SrAl2P2 (space group P63/mmc)
functional: PET-OMAD-S+D3(BJ) (machine-learned potential)
softest optical mode frequency at q = 0 (negative if unstable): 55.37 cm^-1

Pb2CdSn3S6 (space group #12), uniaxial [100] strain of -1%
functional: DFT-PBEsol
calculated direct gap Eg,dir: 0.289 eV

lanthanum bromide (space group #194)
functional: PBEsol+D3(BJ)
V/N: 27 Å^3/atom
experiment: LaBr3 (P63/m): volume = 30.98 Å³/atom (diffraction)

Cs3TeO4F (space group #140)
functional: DFT-HSE06
V/N: 25 Å^3/atom

Na5InF8 (space group #166), starting from the R-3m structure
functional: DFT-HSE06
cell parameter a: 6.610 angstrom
c: 16.75 angstrom
density: 3.001 g cm⁻³
average nearest-neighbor distance ⟨dNN⟩: 2.139 angstrom
shortest In nearest-neighbor distance: 2.092 angstrom

C4H8N10O8 (space group #2), P = 3 GPa
functional: DFT (LDA)
V/N: 8 Å^3/atom
experiment: C4H8N10O8 (P-1) at ambient pressure: volume = 9.79 Å³/atom (296 K, diffraction)

Co2Ir (space group #140)
functional: MS-PBEl
electronic DOS in a window of about ±0.2 eV centered on the Fermi energy: 0.920 states/eV per atom
spin polarisation of the electronic states near the Fermi level: -23.18 %
maximum local spin moment: 1.887 μ_B

Ga3Se3S (space group #166)
functional: DFT-PBEsol
remark: without LO-TO splitting
highest optical phonon frequency at Γ: 292 cm^-1

Sn2MnSe3S3 (space group #8)
functional: HISS
maximum local spin moment: 3.888 μ_B

Fr2KAlCl6 (space group Fm-3m)
functional: DFT-r2SCAN
conduction-band effective mass: 0.41 m_e

ordered Mg0.625Hg0.375 (space group #65)
functional: MACE-MPA-0 (machine-learned potential)
formation enthalpy: -0.2 eV/atom
experiment: Mg5Hg3 (P63/mcm): formation enthalpy = -217 kJ/mol (298 K, Knudsen effusion mass spectrometry)

CsCuF6 (space group #148), +1.5% (10-10) biaxial strain, out-of-plane dimension fixed
functional: PBEsol+SOC
calculated Eg: 0.9 eV

C6H18Cr2N12 (space group #148)
functional: PBEsol+SOC
calculated Eg: 1.7 eV

Mg5Au3 (space group Cmmm)
functional: DFT-r2SCAN
electronic DOS in a window of about ±0.2 eV centered on the Fermi energy: 0.270 states/eV per atom

Ni6Al5Sn (space group Cmmm)
functional: DFT-PBEsol
θD from the mean sound velocity: 446.5 K

RuCu5 (space group #65), P = 5 GPa
functional: DFT-r2SCAN
V/N: 12 Å^3/atom